DFT results

| Compound | Space group | System | Theory | Remark | Magnetic moment per atom [μ_B/atom] | experiment |
|---|---|---|---|---|---|---|
| RuCo3Si4 | R3 | +4.5% biaxial strain in the (10-10) plane, other dimensions held | PBEsol | - | 0.1 | - |
| Cr2WMoN4 | Pmm2 | -1.5% biaxial strain in the (001) plane | PBE | - | 0.2 | - |
| AgCo2Ni | P4mm | on the lattice of FeCo2Ni | WC | - | 0.9 | - |
| AlFeO3 | R32 | - | LDA | - | 0.0 | AlFeO3 (orthorhombic, Pna21): saturation moment per atom = 0.08 μB (powder, approximate, spontaneous magnetization per Fe) |
| Fe3NiB2 | Fmm2 | +2% biaxial strain in the (001) plane, other dimensions held | LDA | - | 0.8 | - |
| MoVN2 | P4/mmm | on the lattice of ZrVN2 | PBEsol | doubtful | 0.2 | - |
| MnTe2Zn | Pmmm | +2.25% biaxial strain in the (010) plane, other dimensions held | revTPSS | - | 0.0 | - |
| AsCoLaO | P4/nmm | at 4 GPa | HSE06 | - | 0.2 | AsCoLaO (tetragonal ZrCuSiAs-type layered oxypnictide, P4/nmm) at ambient pressure: saturation moment per atom = 0.07 μB (powder, magnetization) |
| CuO6Pb2Te | I4/m | +2% biaxial strain in the (001) plane | r²SCAN | - | 0.1 | - |
| CuO4Sn3 | R3m | at 1 GPa | rev-vdW-DF2 | - | 0.1 | - |
| VTaO4 | Cmmm | on the lattice of CrTaO4 | PBE | - | 0.3 | - |
| AgRu | Cmmm | at 9 GPa | PBEsol | - | 0.2 | - |
| AsCr | Pnma | - | PBE | - | 0.0 | AsCr (zincblende, F-43m): saturation moment per atom = 1.5 μB (film, 300 K, epitaxial on GaAs(001), field in plane, SQUID magnetometry) |
| S2Se2SnV | - | 2D slab, on the lattice of SnHfS2Se2 | r²SCAN | - | 0.2 | - |
| CrCuFeIn | P4mm | at 4 GPa | PBE | not the ground state | 1.3 | - |
| Eu3GaO | Pm-3m | - | PBE | - | 4.2 | - |
| AgMn3Ni2P3 | Amm2 | - | r²SCAN | - | 1.0 | - |
| NiPt | R-3m | +3% shear strain between [0001] and [11-20] | PBE | - | 0.5 | unstrained Ni0.5Pt0.5 (alloy, Fm-3m): saturation moment per atom = 0.22 μB (average moment per atom) |
| TaCrN2 | P4/mmm | +1.5% biaxial strain in the (001) plane | PBEsol | - | 0.6 | - |
| CrSnTe3 | R-3 | - | rev-vdW-DF2 | - | 0.6 | - |
| NaS2V | P-3m1 | - | PBEsol | - | 0.5 | - |
| AgGeNi2 | Fm-3m | on the lattice of Ni2ZnGe | PBE | - | 0.0 | - |
| F18Mn2Na6V | P-3m1 | - | r²SCAN | - | 0.3 | - |
| Ni2Pd | I4/mmm | - | r²SCAN | - | 0.6 | - |